CaPbCdO₂Cl₂ [Cm, #8] was studied in DFT-PBEsol, where its static dielectric constant ε0 equals 15.1. Ba₃GeO₅ [P-43m, #215] was studied in DFT-PBEsol, where its static dielectric constant ε0 equals 17.6. Cs₂PbCl₂I₂ [I4/mmm, #139] was studied in DFT-r2SCAN (remark: doubtful: two programs disagree under PBEsol), where its static dielectric constant ε0 equals 10.3. Within DFT-r2SCAN, Ca₄LaB₃O₁₀ [Cm, #8] (pressure: 5 GPa) is found to have a static dielectric constant ε0 of 10.2. In experiments on Ca4LaB3O10 (Cm) at ambient pressure, the static permittivity is 9.87 (along a, free permittivity ε11). Within DFT-PBEsol, Hf₃SnO₈ [I-42m, #121] ((001) in-plane biaxial strain of +1.2%) is found to have a static dielectric constant ε0 of 101.8. In experiments on unstrained Hf3SnO8 (alloy, Pbcn), the static permittivity is 13 (dielectric measurement). In₂AlGaSe₆ [P1, #1] was studied in DFT-PBEsol (remark: doubtful), where its static dielectric constant ε0 equals 12.2. BaMg3S4 [P63/mmc] (on the lattice of BaMg3Se4) was studied in DFT-PBEsol, where its static dielectric constant ε0 equals 52.4. Li₃Ba₂SrP₃ [R32, #155] was studied in DFT-PBEsol (remark: doubtful), where its static dielectric constant ε0 equals 24.8.